Computed values

compound  space group  case  functional  result  measured
Rb2BrI  P4/mmm  -  PET-OMat-S (machine-learned potential)  volume 41.2 Å³ per atom  -
α-PtO2  P63mc, hexagonal  sheet, 1L  LDA  theoretical band gap 1.60 eV  PtO2 (P-3m1): band gap = 1.3 eV (film, optical)